Calculated properties

Q: What does r²SCAN+rVV10 give for As2NaSn2 (R-3m)?
A: The volume is 25.4 Å³/atom.
In the lab, it shows a volume of 25.55 Å³/atom (diffraction).

Q: What does Boltzmann equation in r²SCAN give for GdS3Sc (Pnma) (remark: without scattering by spins)?
A: The ratio of the lattice thermal conductivity in r2SCAN at 300 K in the best direction to that in the worst is 1.16, the lattice thermal conductivity in r2SCAN at 300 K in the worst direction is 2.02 W/(m K) and the mean lattice thermal conductivity at 300 K by the Boltzmann equation in r2SCAN is 2.14 W/(m K).